Simulation summary

VO2(R), at 2.5 GPa by SevenNet-l3i5 (machine-learned potential) -> average volume per atom 10.2 Å^3/atom; vs experiment: VO2 (P42/mnm) at ambient pressure: volume 9.77 Å³/atom (diffraction)
A15 Fe [Pm-3n] by HSE06 (remark: without LO-TO splitting) -> highest-frequency Γ mode without LO–TO splitting 376 cm⁻¹